DFT results

Formula & Symmetry & Functional & Bulk modulus [GPa] & observed \\
\hline
P8 Pd1 Ti1 & P-31c, #163 & r2SCAN & 93 & - \\
Cd2 Lu1 & P6/mmm, #191 & r2SCAN & 66 & - \\
caesium bismuth bromide perovskite & - & r2SCAN+rVV10 & 16 & bulk modulus 12 GPa (powder, synchrotron XRD in diamond anvil cell) \\
H2 Mo1 Ru5 & Cm, #8 & PBE & 294 & - \\